Computed values

formula  space group  system  method  remark  result  measured
ZrCuSi2  P4/nmm  -3% biaxial strain in the (001) plane, other dimensions held  r2SCAN  -  DOS within ~0.2 eV of EF 0.341 states/eV per atom; strain energy 32.04 meV/atom; mean biaxial stress (tension positive) -11.87 GPa  -
ordered Mg0.5Zn0.5O  P3m1, No. 156  (0001)-plane biaxial strain: +1.5%  rigid-ion Morse (force field)  -  strain energy 2.208 meV/atom; mean biaxial stress (tension positive) 1.827 GPa  -
zinc-blende GaBi  -  -  PBE+D3(BJ)  -  DOS within ~0.2 eV of EF 0.101 states/eV per atom  -
LaScO3  P3m1  at 3 GPa  PET-OMAD-S (machine-learned potential)  doubtful: it relaxed to a cell whose proportions differ from the given one's by over 8%  volume per atom 13.3 Å3/atom  LaScO3 (Pnma) at ambient pressure: volume 13.31 Å³/atom (diffraction)
Na2CaSnO4  C2/m  +1.6% biaxial strain in the (010) plane  PET-OMAD-S (machine-learned potential)  -  strain energy 3.261 meV/atom; mean biaxial stress (tension positive) 2.508 GPa  -
rhombohedral Sb  -  (0001)-plane biaxial strain: +2%  rSCAN  -  strain energy 7.162 meV/atom; mean biaxial stress (tension positive) 1.812 GPa  -
rock-salt TiN  Fm-3m, No. 225  -  GFN1-xTB (tight binding)  -  volume per atom 9.2 Å3/atom  volume 9.49 Å³/atom (diffraction)
BaInBO3F2  P-62c, No. 190  -  SevenNet-0 (machine-learned potential)  -  E_form -2.69 eV atom⁻¹  -